compound & symmetry & case & theory & volume per atom [Å³ per atom] & lab value \\
\hline
Cs2Sr2PBi & P4mm, tetragonal & - & vdW-DF3-opt1 & 42 & - \\
In2S2Se & R-3m, rhombohedral & - & vdW-DF-cx & 23 & - \\
Li2LaYTe4 (lithium lanthanum yttrium telluride) & P2/m, monoclinic & - & DFT-PBEsol & 29 & - \\
Zn2GeTe4 & I-42m & -0.75% uniaxial strain along [100] & MACE-MPA-0+D3(BJ) (machine-learned potential) & 30 & - \\
ordered MgS0.25Te0.75 & Amm2, orthorhombic & - & LDA+SOC & 29 & - \\
perovskite-type LaRh3B & - & - & DFT (r2SCAN) & 15 & volume 15.27 Å³/atom (diffraction) \\
Mg-Ta-Ti compound Mg2Ta2Ti & I4/mmm, tetragonal & - & DFT (r2SCAN) & 19 & - \\
stannite Cu2ZnSnSe4 & - & - & HISS & 23 & volume 22.93 Å³/atom (diffraction) \\